Calculated properties

Q: What does PBEsol give for a film with its surfaces parallel to the (101) planes of Ag2In (approximately 8 Å thick, {610} in cubic notation, with tin replacing the outermost indium)?
A: The computed band gap Eg is 0.00 eV.

Q: What does HSE06 give for monoclinic Co4Mn2Pd3 in C2/m?
A: The computed band gap Eg is 0.00 eV.

Task: estimate the PBEsol result for rhombohedral Si2TaTi(11-20) surface in R-3m (film thickness 7.1 Å).
Answer: computed band gap Eg 0.00 eV

Q: What does HSE06 give for cubic LiOsPbV in F-43m?
A: The computed band gap Eg is 0.73 eV.

Task: estimate the HSE06 result for a film with its surfaces parallel to the (0001) planes of Au3Mn (approximately 9 Å thick, with Cu on the outermost Au sites).
Answer: computed band gap Eg 0.00 eV

Task: estimate the HSE06 result for tetragonal AlCu2InS4(1 0 0) surface in I-42m (film thickness 5.4 Å).
Answer: computed band gap Eg 2.31 eV

Task: estimate the PBEsol result for orthorhombic Al2BiO8Sb in Cmmm.
Answer: computed band gap Eg 0.40 eV

Task: estimate the HISS result for monoclinic La2O7Si2(1 1 0) surface in C2/m (film thickness 11.4 Å).
Answer: computed band gap Eg 6.06 eV

Q: What does LDA give for monoclinic HgMgTe3Zn(0 1 0) surface in Cm (film thickness 8.9 Å)?
A: The computed band gap Eg is 1.44 eV.

Task: estimate the PBEsol result for Zr2Pt2GaAl in Amm2.
Answer: computed band gap Eg 0.00 eV

Task: estimate the MS2 result for orthorhombic Al3Ga2N5 in Imm2.
Answer: computed band gap Eg 3.29 eV
When Al3Ga2N5 (alloy, P63mc) is measured, the band gap is 5.0 eV (film, 10 K, band-edge photoluminescence peak).

Task: estimate the HSEsol result for tetragonal Ir4Pd5 in I4/mmm.
Answer: computed band gap Eg 0.00 eV

Q: What does HSE06 give for the (001) surface of In2Te in C2/m (6.2 Å film)?
A: The computed band gap Eg is 0.00 eV.

Task: estimate the PBEsol result for rhombohedral Ag2Cu7(11-20) surface in R-3 (film thickness 4.6 Å).
Answer: computed band gap Eg 0.00 eV

Q: What does HSE06 give for monoclinic Au5Ga2Zn2(0 0 1) surface in C2/m (film thickness 10.5 Å)?
A: The computed band gap Eg is 0.00 eV.

Task: estimate the HSE06 result for a (10-10) film of Ta2NbP3 (about 10 Å thick ({11-20} on the underlying hexagonal axes), with Ti for the outermost Ta).
Answer: computed band gap Eg 0.00 eV

Task: estimate the HSE06 result for the (10-10) surface of ScPtNiGa in P63mc (14.4 Å film).
Answer: computed band gap Eg 0.00 eV

Q: What does HISS give for the (11-20) surface of HfTa2NbC4 in R3m (6.3 Å film)?
A: The computed band gap Eg is 0.00 eV.

Task: estimate the HSE06 result for tetragonal Ge2Ta3(1 0 0) surface in P4/mbm (film thickness 6.8 Å).
Answer: computed band gap Eg 0.00 eV

Q: What does PBEsol give for the (110) surface of Au5AgZn4 in P4/mmm (6.4 Å film)?
A: The computed band gap Eg is 0.00 eV.

Task: estimate the HSE06 result for monoclinic Ca2O8SnTi2(1 1 0) surface in C2/m (film thickness 15.8 Å).
Answer: computed band gap Eg 4.66 eV

Q: What does HSE06 give for L12 Rh3V(3 1 1) surface (film thickness 5.7 Å)?
A: The computed band gap Eg is 0.00 eV.

Task: estimate the r2SCAN result for the (110) surface of Sr2OTe in Cmcm (4.1 Å film).
Answer: computed band gap Eg 2.22 eV

Q: What does r2SCAN give for orthorhombic HfSnZr in Pnma?
A: The computed band gap Eg is 0.00 eV.

Task: estimate the mBEEF result for orthorhombic GeHfO8Sn2(0 0 1) surface in Immm (film thickness 10.0 Å).
Answer: computed band gap Eg 1.45 eV

Q: What does HISS give for Ti4Au4Al3Tl in P-43m?
A: The computed band gap Eg is 1.00 eV.

Q: What does LDA give for a film with its surfaces parallel to the (11-20) planes of CGe4 (approximately 7 Å thick, {110} in cubic notation, with tin replacing the outermost germanium)?
A: The computed band gap Eg is 0.00 eV.

Q: What does GAM give for monoclinic Rb2Se5V(0 0 1) surface in C2 (film thickness 14.8 Å) (remark: not the ground state)?
A: The computed band gap Eg is 0.00 eV.

Q: What does PBEsol give for pyrite-type CdO2?
A: The computed band gap Eg is 1.25 eV.

Task: estimate the HSE06 result for monoclinic Mg2O8V3 in C2/m.
Answer: computed band gap Eg 1.97 eV

Task: estimate the LDA result for monoclinic AlAsGeSr2 in P2_1/m (remark: doubtful: the gap is so narrow that the bands may be crossed or inverted).
Answer: computed band gap Eg 0.11 eV

Task: estimate the PBEsol+SOC result for monoclinic NbTaV10 in C2/m.
Answer: computed band gap Eg 0.00 eV